Calculated properties

When monoclinic ordered Ba₀.₂₅Sr₀.₇₅InAs₀.₅P₀.₅ (Cm) (2 + 2 superlattice) is calculated with r²SCAN, the mass density is 4.787 g/cm3, the average nearest-neighbour interatomic distance is 2.708 Å, the a-axis lattice constant is 18.74 Å, the unit-cell parameter b is 8.906 Å, the lattice parameter c is 8.904 Å and the angle β between the conventional lattice vectors a and c is 90.01 degrees. When Au3GaSe4 (I-42m) is calculated with r²SCAN, the mass density is 8.132 g/cm3, the average nearest-neighbour interatomic distance is 2.483 Å, the a-axis lattice constant is 5.832 Å, the lattice parameter c is 11.72 Å and the mean Se–neighbor distance (4 nearest neighbors) is 2.531 Å. When tetragonal ordered YTa₀.₅Nb₀.₅O₄ (I4̄) (1 + 1 superlattice) is calculated with r²SCAN, the mass density is 6.486 g/cm3, the average nearest-neighbour interatomic distance is 1.955 Å, the a-axis lattice constant is 5.201 Å, the lattice parameter c is 10.97 Å, the mean Nb–neighbor distance (4 nearest neighbors) is 1.875 Å and the mean Ta–neighbor distance (4 nearest neighbors) is 1.882 Å. When trigonal intermetallic TaCoNiAl (P3m1) (3 + 3 superlattice) is calculated with r²SCAN, the mass density is 10.34 g/cm3, the average nearest-neighbour interatomic distance is 2.548 Å, the a-axis lattice constant is 4.198 Å, the lattice parameter c is 10.28 Å, the mean Co–neighbor distance (8 nearest neighbors) is 2.569 Å and the mean Ni–neighbor distance (8 nearest neighbors) is 2.572 Å. When rhombohedral tungsten diboride (R3̄m) is calculated with r²SCAN, the mass density is 12.43 g/cm3, the average nearest-neighbour interatomic distance is 1.936 Å, the a-axis lattice constant is 3.013 Å, the lattice parameter c is 20.95 Å and the mean W–neighbor distance (10 nearest neighbors) is 2.342 Å. When WB2 (hexagonal) is measured, the density is 12.75 g/cm³. When tetragonal TiAuGeSi (P4/nmm) is calculated with r²SCAN, the mass density is 8.862 g/cm3, the average nearest-neighbour interatomic distance is 2.691 Å, the a-axis lattice constant is 3.809 Å, the lattice parameter c is 8.927 Å and the mean Ti–neighbor distance (12 nearest neighbors) is 2.878 Å. We ran GGA-PBEsol on tetragonal USTe (P4/nmm) and found that its mass density is 9.397 g/cm3, its average nearest-neighbour interatomic distance is 2.854 Å, its a-axis lattice constant is 4.268 Å, its lattice parameter c is 7.715 Å and its mean S–neighbor distance (4 nearest neighbors) is 2.680 Å. When orthorhombic zirconium hafnium chromium selenide ZrHfCrSe (Amm2) (1 + 1 superlattice) is calculated with r²SCAN (remark: doubtful: a missing or small moment may come from starting with too little spin, or none), the mass density is 9.394 g/cm3, the average nearest-neighbour interatomic distance is 2.601 Å, the a-axis lattice constant is 8.303 Å, the unit-cell parameter b is 3.482 Å, the lattice parameter c is 9.798 Å and the mean Hf–neighbor distance (10 nearest neighbors) is 2.911 Å. When cubic intermetallic MnCo₂Al (Fm3̄m) is calculated with GGA-PBEsol, the mass density is 7.460 g/cm3, the average nearest-neighbour interatomic distance is 2.435 Å, the a-axis lattice constant is 5.624 Å and the mean Al–neighbor distance (8 nearest neighbors) is 2.435 Å. In experiments on MnCo2Al (Fm-3m), a = 5.754 Å (polycrystal, X-ray diffraction). When molybdenum is calculated with r²SCAN, the mass density is 10.19 g/cm3, the average nearest-neighbour interatomic distance is 2.729 Å, the a-axis lattice constant is 3.151 Å and the mean Mo–neighbor distance (8 nearest neighbors) is 2.729 Å. As measured, Mo (Im-3m) has a density of 10.2 g/cm³ (cubic) and a = 3.15 Å (bcc, 298 K). We ran HSE on monoclinic barium lanthanum copper selenide BaLaCuSe₃ (P2₁/m) and found that its mass density is 5.426 g/cm3, its average nearest-neighbour interatomic distance is 2.792 Å, its a-axis lattice constant is 9.097 Å, its unit-cell parameter b is 4.277 Å, its lattice parameter c is 9.294 Å and its angle β between the conventional lattice vectors a and c is 102.6 degrees. When TaNbPt (Fmmm) is calculated with r²SCAN, the mass density is 14.71 g/cm3, the average nearest-neighbour interatomic distance is 2.685 Å, the a-axis lattice constant is 5.183 Å, the unit-cell parameter b is 8.968 Å, the lattice parameter c is 9.110 Å and the mean Pt–neighbor distance (10 nearest neighbors) is 2.716 Å. When TiFeIrAl (F-43m) is calculated with HSE, the mass density is 10.26 g/cm3, the average nearest-neighbour interatomic distance is 2.570 Å, the a-axis lattice constant is 5.934 Å and the mean Al–neighbor distance (8 nearest neighbors) is 2.570 Å. When cubic rhodium bismuth sulfide RhBiS (P2₁3) is calculated with HSE, the mass density is 9.892 g/cm3, the average nearest-neighbour interatomic distance is 2.500 Å, the a-axis lattice constant is 6.135 Å and the mean Bi–neighbor distance (4 nearest neighbors) is 2.650 Å. In experiments on it, the density is 9.88 g/cm³ (pyrite-type derivative, 298 K, X-ray density) and a = 6.138 Å (pyrite-type derivative, 298 K). We ran r²SCAN on Zn2SiGeP4 (Pm) (1 + 1 superlattice) and found that its mass density is 3.771 g/cm3, its average nearest-neighbour interatomic distance is 2.265 Å, its a-axis lattice constant is 6.587 Å, its unit-cell parameter b is 3.811 Å, its lattice parameter c is 6.616 Å and its angle β between the conventional lattice vectors a and c is 109.6 degrees. When orthorhombic ordered Zr₀.₅Ti₀.₅O₂ (Pmma) (2 + 2 superlattice) is calculated with HSE, the mass density is 4.399 g/cm3, the average nearest-neighbour interatomic distance is 1.978 Å, the a-axis lattice constant is 3.891 Å, the unit-cell parameter b is 3.873 Å, the lattice parameter c is 10.17 Å and the mean Ti–neighbor distance (6 nearest neighbors) is 1.968 Å. In the lab, Zr0.5Ti0.5O2 (orthorhombic, Pbcn) shows a density of 5.15 g/cm³ (theoretical density from unit cell).